crystal & symmetry & case & method & volume [Å³ per atom] & measured \\
\hline
FrKBrCl & P2/m & - & HSE06 hybrid DFT & 41.6 & - \\
YCuOSe & P4/nmm & at a pressure of 10 GPa & SevenNet-l3i5 (machine-learned potential) & 15.2 & - \\
Zr$_{2}$Ni$_{2}$Sn & Cmmm & - & OFR2 & 17.3 & Zr2Ni2Sn (P4/mbm): volume = 17.05 Å³/atom (diffraction) \\
Lu$_{2}$RuNi$_{3}$ & R$\bar{3}$m & -1.2% (10$\bar{1}$0) biaxial strain & DFT (PBEsol) & 14.6 & - \\
CaMg$_{2}$Bi$_{2}$ & P$\bar{3}$m1 & at a pressure of 0.5 GPa & r2SCAN meta-GGA & 29.7 & CaMg2Bi2 (P-3m1) at ambient pressure: volume = 29.76 Å³/atom (diffraction) \\
A15 V$_{3}$Pb & - & - & HISS & 15.1 & volume = 15.04 Å³/atom (diffraction) \\
CoNiZnGe & I-4m2 & - & HSE12s & 11.6 & - \\
NbW$_{3}$ & Immm & at a pressure of 2 GPa & DFT (PBEsol) & 16.0 & - \\
Mo$_{3}$Ir & Pm$\bar{3}$n & - & BEEF-vdW & 15.6 & - \\
TiWPtAl3 & Amm2 & -1% uniaxial strain along [010] & DFT (PBEsol) & 14.9 & - \\
Mg$_{2}$Zn$_{2}$S$_{3}$Te & Amm2 & at a pressure of 2 GPa & HSE06 hybrid DFT & 22.8 & - \\
Zn$_{2}$Cd$_{3}$S$_{2}$Te$_{3}$ & Imm2 & - & PBEsol+D3 & 27.2 & - \\
Zn$_{4}$SSe$_{2}$Te & R3m & - & DFT-LDA & 18.4 & - \\
K2N2Cl & C2/m & - & HSE06 hybrid DFT & 24.3 & - \\
In$_{5}$AlAs$_{2}$Sb$_{4}$ & P3m1 & -2% (0001) biaxial strain & r2SCAN+SOC & 31.0 & - \\
InAl$_{2}$P$_{3}$ & I$\bar{4}$m2 & uniaxial strain ε = +2% along [001] & GFN1-xTB (tight binding) & 23.2 & - \\